Crystal & Symmetry & System & Functional & Result & measured \\
\hline
chromium ruthenium niobium nitride CrRu$_4$NbN$_6$ & P$\bar{3}$m1, no. 164 & - & HSEsol & magnetic moment per atom 0.08 Bohr magnetons per atom & - \\
fluorite-type nickel disilicide & - & - & GFN1-xTB (tight binding) & V/N 15.0 Å³/atom & volume 13.17 Å³/atom (diffraction) \\
FeSbO4 & Cmmm & +2.4% uniaxial strain along [010], other dimensions held & DFT (r2SCAN) & mean nearest-neighbour distance 1.989 Å; distance from antimony to the closest atom in its first coordination shell 1.968 Å; maximum first-shell bond length around antimony 2.020 Å & - \\
intermetallic Ni$_4$AgCuIn$_2$ & Pm, no. 6 & - & PET-OMat-S (machine-learned potential) & V/N 14.1 Å³/atom & - \\